Q: What does PBE+D3(BJ) give for aluminum-site zinc (ZnAl) (site 2 of 4) in ordered AlSe0.75S0.25 (#156) (1 out of 16)?
A: The length of lattice vector a is 3.709 Å, the unit cell dimension c is 15.80 Å, the ⟨dNN⟩ (dopant site, 4-fold coordination) is 2.459 Å and the change in average atomic volume is -1.289 %.

Task: estimate the DFT-PBE result for Pd.
Answer: length of lattice vector a 3.946 Å, mass density 11.51 g cm⁻³, average distance from each atom to its closest neighbor 2.790 Å and shortest interatomic distance 2.790 Å
Experimentally, it has a = 3.891 Å (fcc, powder, 298 K, X-ray diffraction) and a density of 12.03 g/cm³ (293 K).

Task: estimate the DFT-PBEsol result for aluminum-site indium (InAl) (site 5 of 6) in Al6PAs5 (#156) (1 out of 18).
Answer: length of lattice vector a 4.007 Å, unit cell dimension c 19.63 Å, ⟨dNN⟩ (dopant site, 4-fold coordination) 2.596 Å and change in average atomic volume 1.125 %

Task: estimate the DFT-PBEsol result for D019 Mg0.25Cd0.75 (#194).
Answer: length of lattice vector a 6.163 Å and unit cell dimension c 5.004 Å
In the lab, it shows a = 6.23, c = 5.05 Å (DO19).

Q: What does DFT-PBEsol give for BaSrTi2O6 (#107)?
A: The length of lattice vector a is 5.550 Å and the unit cell dimension c is 7.934 Å.

Task: estimate the DFT-PBE result for MgIn3 (#166).
Answer: length of lattice vector a 6.582 Å, unit cell dimension c 8.122 Å, mass density 6.028 g cm⁻³, average distance from each atom to its closest neighbor 3.291 Å and mean Mg–neighbor distance (12 nearest neighbors) 3.299 Å

Task: estimate the DFT-PBE result for hafnium-site scandium (ScHf) in zircon-type HfSiO4 (1 out of 6).
Answer: length of lattice vector a 6.627 Å, unit cell dimension c 6.018 Å, ⟨dNN⟩ (dopant site, 8-fold coordination) 2.238 Å and change in average atomic volume 0.397 %

Task: estimate the DFT-r2SCAN result for GeSi3O8 (Immm).
Answer: length of lattice vector a 5.452 Å, cell length b 5.975 Å and unit cell dimension c 6.023 Å

Task: estimate the DFT-PBEsol result for orthorhombic Ca3NAs.
Answer: length of lattice vector a 6.646 Å, cell length b 9.443 Å, unit cell dimension c 6.645 Å, mass density 3.332 g cm⁻³, average distance from each atom to its closest neighbor 2.508 Å and mean As–neighbor distance (12 nearest neighbors) 3.337 Å
Experiment gives it a = 6.72, b = 9.534, c = 6.725 Å (powder diffraction, on the paper's own axes).

Q: What does DFT-PBE give for IrCuAl4 (R-3m)?
A: The length of lattice vector a is 4.131 Å, the unit cell dimension c is 20.36 Å, the mass density is 6.021 g cm⁻³, the average distance from each atom to its closest neighbor is 2.530 Å and the shortest interatomic distance is 2.530 Å.

Q: What does DFT-PBE give for PbCdF4 (#166)?
A: The length of lattice vector a is 4.084 Å and the unit cell dimension c is 19.68 Å.

Q: What does DFT-r2SCAN give for tellurium-site sulfur (STe) in Ni3TeO6 (#146) (1 out of 4) (remark: not the ground state)?
A: The length of lattice vector a is 5.057 Å, the unit cell dimension c is 13.64 Å, the ⟨dNN⟩ (dopant site, 6-fold coordination) is 1.720 Å and the change in average atomic volume is -2.673 %.

Task: estimate the DFT-r2SCAN result for cobalt-site magnesium (MgCo) (6-fold site) in Co3S4 (#141) (1 out of 12).
Answer: length of lattice vector a 6.633 Å, unit cell dimension c 9.286 Å, ⟨dNN⟩ (dopant site, 6-fold coordination) 2.452 Å and change in average atomic volume 3.187 %

Q: What does r2SCAN+D3(BJ) give for tellurium-site bismuth (BiTe) (site 3 of 8) in TiMo3Te8 (#6) (6.25% Bi doping)?
A: The length of lattice vector a is 6.454 Å, the cell length b is 3.473 Å, the unit cell dimension c is 13.59 Å, the ⟨dNN⟩ (dopant site, 3-fold coordination) is 2.904 Å and the change in average atomic volume is 0.314 %.

Task: estimate the rev-vdW-DF2 result for iron-site silver (AgFe) in CdI2-type FeBr2 (11.1% Ag doping).
Answer: length of lattice vector a 3.717 Å, unit cell dimension c 6.222 Å, ⟨dNN⟩ (dopant site, 6-fold coordination) 2.774 Å and change in average atomic volume 2.501 %

Q: What does DFT-PBEsol give for TlNaF2 (#166)?
A: The length of lattice vector a is 3.492 Å and the unit cell dimension c is 18.46 Å.

Q: What does PBE+D3(BJ) give for selenium-site iodine (ISe) (site 3 of 3) in ordered MoS0.5Se1.5 (#156) (1 out of 12)?
A: The length of lattice vector a is 3.250 Å, the unit cell dimension c is 12.69 Å, the ⟨dNN⟩ (dopant site, 3-fold coordination) is 2.744 Å and the change in average atomic volume is 1.411 %.

Task: estimate the DFT-PBEsol result for aluminum-site germanium (GeAl) in 211 MAX phase Ti2AlC (25% Ge doping).
Answer: length of lattice vector a 3.044 Å, unit cell dimension c 13.44 Å, ⟨dNN⟩ (dopant site, 12-fold coordination) 2.885 Å and change in average atomic volume -1.161 %

Task: estimate the DFT-PBE result for a 2D slab of TlH.
Answer: length of lattice vector a 3.600 Å, vertical height h between the lowest and highest atoms 2.982 Å and mean H–neighbor distance (5 nearest neighbors) 2.569 Å

Q: What does rev-vdW-DF2 give for Sn substituting for Sb (site 1 of 2) in GeSb2S4 (R3m) (1 in 8)?
A: The length of lattice vector a is 3.847 Å, the unit cell dimension c is 37.77 Å, the ⟨dNN⟩ (dopant site, 6-fold coordination) is 2.839 Å and the change in average atomic volume is -0.624 %.

Task: estimate the PBE+D3(BJ) result for V substituting for Ta in TaMoS2Te2 (P-6m2) (1 in 4).
Answer: length of lattice vector a 3.292 Å, unit cell dimension c 13.17 Å, ⟨dNN⟩ (dopant site, 6-fold coordination) 2.724 Å and change in average atomic volume 0.009 %

Task: estimate the DFT-PBE result for CsLaNF (#160).
Answer: length of lattice vector a 3.856 Å and unit cell dimension c 21.50 Å

Q: What does DFT-r2SCAN give for nitrogen-site phosphorus (PN) (next to 6 Nb) in ordered Ta0.25Nb0.75N (#8) (1 out of 12)?
A: The length of lattice vector a is 7.795 Å, the cell length b is 2.988 Å, the unit cell dimension c is 7.809 Å, the ⟨dNN⟩ (dopant site, 6-fold coordination) is 2.363 Å and the change in average atomic volume is 4.043 %.

Q: What does DFT-PBEsol give for barium-site potassium (KBa) (site 1 of 3) in Ba3CdF8 (#6) (1 out of 6)?
A: The length of lattice vector a is 6.580 Å, the cell length b is 3.964 Å, the unit cell dimension c is 7.564 Å, the ⟨dNN⟩ (dopant site, 9-fold coordination) is 2.835 Å and the change in average atomic volume is -0.300 %.